First-principles data

- half-Heusler TiCoSb (F-43m): PBE0 theoretical Eg^dir 3.218 eV
- MgSc2N2F2 (F-43m, cubic): PW91 theoretical Eg^dir 2.241 eV
- Ge2SiN4 (Pm), +2.4% shear strain between [001] and [010]: GGA-PBE theoretical Eg^dir 3.042 eV
- Cs2Ga2SO3 (R-3m, rhombohedral): HSE theoretical Eg^dir 3.334 eV
- BaSrTi2O6 (Amm2), on the lattice of BaSrZr2O6: GGA-PBEsol theoretical Eg^dir 2.691 eV; vs experiment: BaSrTi2O6 (alloy, Pm-3m): smallest direct gap 3.96 eV (film, optical transmittance)
- cubic double perovskite ScPb2TaO6: HSE theoretical Eg^dir 4.017 eV
- CsKMgSe2 (P-4m2): DFT-LDA theoretical Eg^dir 1.500 eV
- α-cristobalite SiO2 (P4_32_12, tetragonal), +2% axial strain along [110] at fixed cross-section: SCAN theoretical Eg^dir 5.938 eV; vs experiment: unstrained SiO2 (P42/mnm): optical gap 8.75 eV (single crystal, 290 K, optical absorption threshold)
- HfSnO4 (Cmmm, orthorhombic): HSE theoretical Eg^dir 3.778 eV
- Ca2Mg4AsBi3 (Cm, monoclinic): HSE06@PBE theoretical Eg^dir 1.010 eV
- Ta3NbO10 (Pm): GGA-PBE theoretical Eg^dir 2.433 eV
- ZrO2 (P4_2/nmc, tetragonal), at p = 6 GPa: GW (G0W0 from PBE) theoretical Eg^dir 5.646 eV; vs experiment: ZrO2 (tetragonal, P42/nmc): smallest direct gap 5.87 eV (film, nanostructure, 5 nm layers in Al2O3 nanolaminate, Al2O3 absorption subtracted, optical transmission and reflection)
- CuGaBr4 (C2/m, monoclinic): HSE theoretical Eg^dir 1.799 eV
- CdSnO3 (R32, rhombohedral): r²SCAN+D3(BJ) theoretical Eg^dir 1.187 eV; vs experiment: CdSnO3 (Pnma): optical gap 3.0 eV (at an unstated temperature)
- Y2InGaO6 (R3, rhombohedral), at p = 4 GPa: LAK theoretical Eg^dir 3.817 eV
- MoS2, isolated sheet, in the unit cell of MoSe2: PBE0@PBE theoretical Eg^dir 2.445 eV
- LiVF3 (R-3, rhombohedral): PBE+U theoretical Eg^dir 4.169 eV
- monoclinic Na2CO3, +3% biaxial strain parallel to (001), zero out-of-plane strain: DFT-LDA theoretical Eg^dir 3.667 eV
- Ag2SnBr6 (Fm-3m, cubic): HSE06@PBE theoretical Eg^dir 1.616 eV
- CdTe, under uniaxial strain of +1.2% in the [001] direction: rSCAN theoretical Eg^dir 1.076 eV; vs experiment: unstrained CdTe (F-43m): band gap 1.45 eV (bulk)
- Ce2SrPbO6 (R3, rhombohedral), (11-20) biaxial strain, ε = -3%: HSEsol theoretical Eg^dir 3.616 eV
- wurtzite MgTe (P63mc): r²SCAN+SOC theoretical Eg^dir 2.794 eV; vs experiment: band gap 3.49 eV (β, wurtzite, direct)
- PbTiO3 (P4mm, tetragonal): GW (G0W0 from LDA) theoretical Eg^dir 3.738 eV
- GaAlSb2 (R3m, rhombohedral): HSE06@PBE theoretical Eg^dir 0.623 eV
- Mg2CdO3 (Immm): RPBE+D3 theoretical Eg^dir 2.418 eV
- In2Al2AsSb3 (Pmm2, orthorhombic), (100) biaxial strain, ε = -0.8%: HSE theoretical Eg^dir 1.079 eV
- WMoS2Se2 (P3m1): rSCAN theoretical Eg^dir 1.518 eV; vs experiment: WMoS2Se2 (alloy, P63/mmc): optical gap 1.74 eV (nanostructure, UV-Vis absorbance)
- InGa3Al2N6 (P3m1, trigonal), (0001) biaxial strain, ε = -1.5%: GGA-PBE theoretical Eg^dir 1.005 eV
- CdZnSi2S6 (R3): HSE06@PBE theoretical Eg^dir 2.470 eV
- ceria (CeO2), under uniaxial strain of -2% in the [110] direction: PBE+D3(BJ)+SOC theoretical Eg^dir 1.858 eV; vs experiment: unstrained CeO2 (fluorite, Fm-3m): smallest direct gap 3.37 eV (powder, diffuse reflectance)
- WTe2, isolated sheet: PBE0@PBE theoretical Eg^dir 2.040 eV
- wurtzite ZnS (P6_3mc, hexagonal), under uniaxial strain of -1% in the [11-20] direction: HSE06@PBE theoretical Eg^dir 3.434 eV; vs experiment: unstrained ZnS (2H, P63mc): band gap 3.91 eV (2 K, gap at Gamma)